Simulation summary

In the lab, unstrained Cu3PSe4 (Pmn21) shows a band gap of 1.35 eV (optical band gap).
Q: What does r2SCAN meta-GGA give for enargite-type Cu3PSe4 ((001) in-plane biaxial strain of -1%)?
A: The computed VBM–CBM gap is 0.43 eV.

Task: estimate the DFT-LDA result for MgCdY6Zn4 (space group P4/mmm) (remark: doubtful: it includes the strain energy of another functional's geometry).
Answer: ΔH_f -0.34 eV atom⁻¹

Q: What does HSE06 hybrid DFT give for BaSrPbRuO6 (space group F-43m) (remark: not the ground state)?
A: The softest optical mode frequency at q = 0 (negative if unstable) is -154.3 cm^-1.

Q: What does mBJ give for m-HfO2 ((001) in-plane biaxial strain of -2.25%)?
A: The electron effective mass is 1.39 m_0.